SevenNet-l3i5 (machine-learned potential) run on 4H-SiC in P63mc, started as P63mc (form 1) finished: volume per atom = 10.5 Å3/atom [measured: SiC (R3m): volume 10.36 Å³/atom (diffraction)]
PET-OMat-S (machine-learned potential) run on UGeSe in I4/mmm finished: volume per atom = 21.6 Å3/atom [measured: volume 21.87 Å³/atom (diffraction)]